DFT results

* ordered W<sub>0.5</sub>Mo<sub>0.5</sub>C (P-6): r2SCAN meta-GGA ab-plane electron-phonon resistivity at 300 K 20.12 μΩ-cm, phonon resistivity ρ<sub>ph</sub> parallel to c at T = 300 K 30.69 μΩ-cm, electron-phonon coupling constant λ 0.271, electronic mean free path at T = 300 K 10.42 nm
* Ba2Al7Ge (P-4m2): r2SCAN meta-GGA ab-plane electron-phonon resistivity at 300 K 16.98 μΩ-cm, phonon resistivity ρ<sub>ph</sub> parallel to c at T = 300 K 185.1 μΩ-cm, electron-phonon coupling constant λ 0.373, electronic mean free path at T = 300 K 9.825 nm
* CaHfSb (P4/nmm): r2SCAN meta-GGA ab-plane electron-phonon resistivity at 300 K 17.73 μΩ-cm, phonon resistivity ρ<sub>ph</sub> parallel to c at T = 300 K 232.6 μΩ-cm, electron-phonon coupling constant λ 0.176, electronic mean free path at T = 300 K 17.61 nm
* SrPtGe<sub>3</sub> (I4mm): DFT (PBEsol) ab-plane electron-phonon resistivity at 300 K 17.81 μΩ-cm, phonon resistivity ρ<sub>ph</sub> parallel to c at T = 300 K 25.78 μΩ-cm, electron-phonon coupling constant λ 0.396, electronic mean free path at T = 300 K 9.167 nm
* delafossite PdCoO<sub>2</sub>, pressure: 2.5 GPa: DFT (PBEsol) ab-plane electron-phonon resistivity at 300 K 2.742 μΩ-cm, phonon resistivity ρ<sub>ph</sub> parallel to c at T = 300 K 483.5 μΩ-cm, electron-phonon coupling constant λ 0.051, electronic mean free path at T = 300 K 51.88 nm [experimental value: PdCoO2 (R-3m) at ambient pressure: resistivity 1070 μΩ cm (single crystal, along c, 300 K); PdCoO2 (delafossite 3R, R-3m): resistivity 3.1 μΩ cm (in the basal plane, 295 K, four-wire transport on focused-ion-beam-patterned crystal)]
* VTa2W3 (P4/mmm), on the lattice of TiTa2W3: DFT (PBEsol) ab-plane electron-phonon resistivity at 300 K 7.753 μΩ-cm, phonon resistivity ρ<sub>ph</sub> parallel to c at T = 300 K 9.869 μΩ-cm, electron-phonon coupling constant λ 0.477, electronic mean free path at T = 300 K 9.224 nm
* LiCo<sub>6</sub>P<sub>4</sub> (P-6m2): DFT (PBEsol) ab-plane electron-phonon resistivity at 300 K 47.32 μΩ-cm, phonon resistivity ρ<sub>ph</sub> parallel to c at T = 300 K 55.17 μΩ-cm, electron-phonon coupling constant λ 0.297, electronic mean free path at T = 300 K 3.886 nm
* Ba<sub>2</sub>CaAl (P4mm), with the lattice vectors of Sr<sub>2</sub>CaAl: DFT (PBEsol) ab-plane electron-phonon resistivity at 300 K 79.38 μΩ-cm, phonon resistivity ρ<sub>ph</sub> parallel to c at T = 300 K 252.0 μΩ-cm, electron-phonon coupling constant λ 0.858, electronic mean free path at T = 300 K 2.188 nm